Simulation summary

PET-OMat-S (machine-learned potential) gives ThSi2-type yttrium disilicide (+1.5% uniaxial deformation along [100]) a mean atomic volume of 19 A^3/atom. Experiment gives unstrained YSi2 (P6/mmm) a volume of 17.71 Å³/atom (diffraction).

DFT (LDA) gives SbSc2Se (P4/mmm) a mean atomic volume of 21 A^3/atom.

HSE12 predicts that Be2Zn2TeSe3 (Pm) (-1% biaxial strain in the (100) plane) has a mean atomic volume of 21 A^3/atom.

r2SCAN+D3(BJ) predicts that Al3GaPSb3 (Amm2) has a mean atomic volume of 27 A^3/atom.

PET-OMat-S (machine-learned potential) gives LuRhH6 (R-3m) a mean atomic volume of 8 A^3/atom.

hybrid DFT (HSE06) predicts that Cd2Mg3S2Te3 (R3m) ((0001)-plane biaxial strain: +1%) has a mean atomic volume of 30 A^3/atom.

DFT (PBEsol) gives ordered Si0.5Ge0.5O2 (Cc) a mean atomic volume of 16 A^3/atom.

SevenNet-l3i5+D3(BJ) (machine-learned potential) gives SSnTe (I212121) (-2% uniaxial deformation along [100]) (remark: doubtful: it relaxed to a cell whose proportions differ from the given one's by over 8%) a mean atomic volume of 33 A^3/atom.

PET-OMAD-S (machine-learned potential) gives intermetallic Ta3Nb4 (I4/mmm) ((001)-plane biaxial strain: -0.8%) a mean atomic volume of 18 A^3/atom.

hybrid DFT (HSE06) gives As2Ga3InSb2 (R3m) a mean atomic volume of 27 A^3/atom.

PET-MAD-S 1.6 (machine-learned potential) gives potassium indium silicide (KInSi) (P-6m2) a mean atomic volume of 31 A^3/atom.

DFT (r2SCAN) gives β-molybdenum disilicide (P6222) a mean atomic volume of 13 A^3/atom. Measurements on MoSi2 (I4/mmm) find a volume of 13.42 Å³/atom (diffraction).